| Crystal | Symmetry | System | Functional | Remark | Volume [Å³/atom] | observed |
|---|---|---|---|---|---|---|
| Sr6SnGeO2 | Pmma | superlattice period 2 + 2 | r2SCAN meta-GGA | - | 26.5 | - |
| Sc4AlGaN6 | P4/mmm | superlattice period 1 + 1 | DFT (PBEsol) | - | 10.5 | - |
| FeMoCo3Pt3 | Pmm2 | superlattice period 2 + 2 | DFT (PBE) | - | 13.4 | - |
| Ti2MoWCN | Pmm2 | 2 + 2 superlattice | DFT (PBE) | - | 12.7 | - |
| In2AlGaAs2P2 | Pmm2 | superlattice period 2 + 2 | DFT (PBEsol) | - | 24.0 | - |
| BST 50/50 | P4/mmm | superlattice period 2 + 2 | DFT (PBE) | - | 12.8 | - |
| Zr2HfTaGe4 | Pmmm | 1 + 1 superlattice | PET-MAD-S 1.6 (machine-learned potential) | - | 18.2 | - |
| CoNiCu | P3m1 | - | DFT (PBEsol) | - | 10.7 | - |
| diamond cubic elemental silicon | Fd-3m | - | DFT (PBEsol) | - | 20.0 | volume = 20.02 Å³/atom (298 K, diffraction) |
| TiTaWVC2 | Pm | superlattice period 2 + 2 | optB88-vdW | - | 12.5 | - |
| ordered Hf0.5Zr0.5V2 | Pmma | superlattice period 2 + 2 | DFT (PBEsol) | doubtful: it relaxed to a cell whose proportions differ from the given one's by over 8% | 15.8 | - |
| CdZnSeTe | R3m | - | DFT (PBE) | - | 29.6 | - |